* baddeleyite-type TaNO, (010) facet, 10.1-Å-thick slab: GGA-PBE electron affinity 2.58 eV
* orthorhombic tantalum(V) oxide [Pmmn], (010) facet, 13.0-Å-thick slab: AM05 electron affinity 4.53 eV; vs lab value: Ta2O5 (phase not stated): electron affinity 3.3 eV
* hexagonal lanthanum oxysulfide, (11-20) facet, 6.1-Å-thick slab: optB86b-vdW electron affinity 2.15 eV
* orthorhombic ordered Ga0.2Al0.8Sb [Imm2], (100) facet, 8.7-Å-thick slab: PBE+D3 electron affinity 4.03 eV
* rock salt NaCl [Fm-3m], (110) facet, 4.0-Å-thick slab: GGA-PBEsol electron affinity 1.96 eV; vs lab value: NaCl (Fm-3m): electron affinity 0.8 eV (published photoelectric threshold minus luminescence-excitation gap)
* trigonal Cd2HgS2Te [P3m1], (11-20) facet, 8.6-Å-thick slab: HSEsol electron affinity 4.21 eV
* BiSbSeTe2, neutral Te antisite on the Se site in a sheet, 35 atoms per supercell: HSE06 hybrid DFT (remark: doubtful) electron affinity 4.38 eV
* trigonal ordered InP0.5Sb0.5 [P3m1], (11-20) facet, 4.4-Å-thick slab: r2SCAN meta-GGA electron affinity 3.58 eV
* tetragonal ordered Mg0.2Zn0.8O [I-4], (100) facet, 14.4-Å-thick slab: r2SCAN meta-GGA electron affinity 4.59 eV; vs lab value: Mg0.2Zn0.8O (P63mc): electron affinity 3.7 eV (film, UPS and UV-vis Tauc gap)
* Janus SnSSe [P3m1], 2D form, thickness of 5 layers: DFT-LDA (remark: doubtful) electron affinity 6.27 eV
* rhombohedral ordered Si0.5Ge0.25Sn0.25 [R3m], (11-20) facet, d_slab = 6.1 Å, hydrogen termination: GGA-PBEsol electron affinity 3.38 eV
* ZrO2 [Pca21], (100) surface, 10.6 Å film: r2SCAN meta-GGA electron affinity 3.23 eV; vs lab value: ZrO2 (phase not stated): electron affinity 2.5 eV
* trigonal MgZn3S2Se2 [P3m1], (11-20) facet, 10.0-Å-thick slab: r2SCAN meta-GGA electron affinity 3.46 eV
* monoclinic Ge4SSeTe2 [P2_1/m], 2D form, 1 ML: rev-vdW-DF2 electron affinity 3.87 eV
* wurtzite boron nitride, (11-20) facet, 10.2-Å-thick slab: revPBE electron affinity 2.49 eV; vs lab value: BN (cubic, F-43m): electron affinity -0.3 eV
* orthorhombic HfSnO4 [Cmmm], (100) facet, 10.1-Å-thick slab: DFT-LDA electron affinity 6.38 eV